First-principles data

MACE-MPA-0 (machine-learned potential) predicts that TaZn2 (Fd-3m) has a volume of 15 Å³ per atom.
PET-OMat-S (machine-learned potential) gives ordered InP₀.₅As₀.₅ (P4̄m2, no. 115) (-2% biaxial strain parallel to (100)) a volume of 27 Å³ per atom.
PET-OMat-S (machine-learned potential) predicts that CdHgTe₃Zn (Cm, no. 8) (ordering with Cm symmetry, 57% of pairs unlike) has a volume of 34 Å³ per atom.
When Si (Fd-3m) is measured, the volume is 20.02 Å³/atom (diffraction). GGA-PBE gives hexagonal diamond Si (P63/mmc) a volume of 20 Å³ per atom.
In the lab, InP (F-43m) shows a volume of 25.03 Å³/atom (diffraction). GGA-PBE gives rock salt indium phosphide (Fm3̄m, no. 225) a volume of 21 Å³ per atom.
Experiment gives MnPd (Pm-3m) a volume of 15.63 Å³/atom (diffraction). GGA-PBEsol predicts that MnPd (Pm-3m) (remark: not the ground state) has a volume of 14 Å³ per atom.
GGA-PBEsol predicts that K6ZnS4 (P63mc) (-0.75% uniaxial strain along [11-20]) has a volume of 28 Å³ per atom.
EAM (force field) predicts that Ag3Cu4Al3 (P3m1) (+4.5% biaxial strain in the (0001) plane) has a volume of 16 Å³ per atom.
r²SCAN predicts that Br₂GeIRb (P4/mmm, no. 123) (under an applied pressure of 8 GPa) has a volume of 29 Å³ per atom.
GGA-PBEsol gives InGaTe2 (I4/mcm) a volume of 28 Å³ per atom.
As measured, Cu2Se (F-43m) has a volume of 16.60 Å³/atom (diffraction). GGA-PBE predicts that copper(I) selenide (Pn3̄m, no. 224) has a volume of 24 Å³ per atom.
AM05 gives O₆Si₂Sn (C2, no. 5) a volume of 14 Å³ per atom.